Crystal & Space group & Case & experiment & Theory & Atomic volume [Å^3/atom] \\
\hline
VSSe & P$\bar{6}$m2, no. 187 & spins ferromagnetic & - & vdW-DF-cx & 18.0 \\
SnSi$_{3}$O$_{8}$ & Immm, no. 71 & -1.5% biaxial strain in the (010) plane & - & rigid-ion Morse (force field) & 9.1 \\
CoAg & P3m1, no. 156 & -1.5% biaxial strain in the (0001) plane & - & PBEsol & 13.4 \\
Ag$_{3}$Zn$_{3}$Sn$_{2}$ & Pm, no. 6 & +1% biaxial strain in the (010) plane & - & r2SCAN & 19.0 \\
NaAgSe & Pmmm, no. 47 & at 15 GPa & - & PBEsol & 21.0 \\
Nb$_{2}$AlC MAX phase & - & - & - & r2SCAN & 14.5 \\
GaAl$_{2}$PAs$_{2}$ & P3m1, no. 156 & -3.6% biaxial strain in the (0001) plane & - & PET-MAD-S 1.6 (machine-learned potential) & 20.8 \\
wurtzite CdS & P63mc & - & volume = 25.12 Å³/atom (diffraction) & AM05 & 25.0 \\
Ti$_{2}$Ta$_{2}$NbCo$_{5}$ & P4/mmm, no. 123 & - & - & PET-OMAD-S (machine-learned potential) & 13.2 \\
In$_{2}$Ga$_{5}$P$_{7}$ & R3m, no. 160 & +3% uniaxial strain along [1-100] & - & PET-OMAD-S+D3(BJ) (machine-learned potential) & 21.3 \\
fluorite-type germanium dioxide & - & - & GeO2 (P42/mnm): volume = 9.26 Å³/atom (diffraction) & SevenNet-0 (machine-learned potential) & 9.3 \\
Sb$_{3}$Al$_{3}$P$_{5}$As & Pmm2, no. 25 & - & - & MACE-MPA-0 (machine-learned potential) & 25.0 \\
In & I41/amd & - & In (I4/mmm): volume = 26.02 Å³/atom (diffraction) & PET-OMAD-S (machine-learned potential) & 26.5 \\
Ta2Nb3P5 & C2/m & - & - & r2SCAN & 16.3 \\
FeNi$_{3}$ZnAl$_{3}$ & P4mm, no. 99 & - & - & WC & 11.7 \\
Pd$_{2}$Ni$_{2}$GeSi$_{3}$ & Pm, no. 6 & - & - & PET-OMat-S (machine-learned potential) & 14.0 \\